{"formula": "beta-lithium orthophosphate", "sg": "Pmn2_1, orthorhombic", "xc": "r2SCAN+rVV10", "theoretical band gap E_g [eV]": 6.82, "observed": "Li3PO4 (Pnma): optical gap 8.37 eV (single crystal, 78 K, optical absorption edge at K = 100 cm-1)"}
{"formula": "hexagonal AsGeRb", "sg": "P6_3mc, hexagonal", "xc": "hybrid DFT (HSE06)", "theoretical band gap E_g [eV]": 0.62}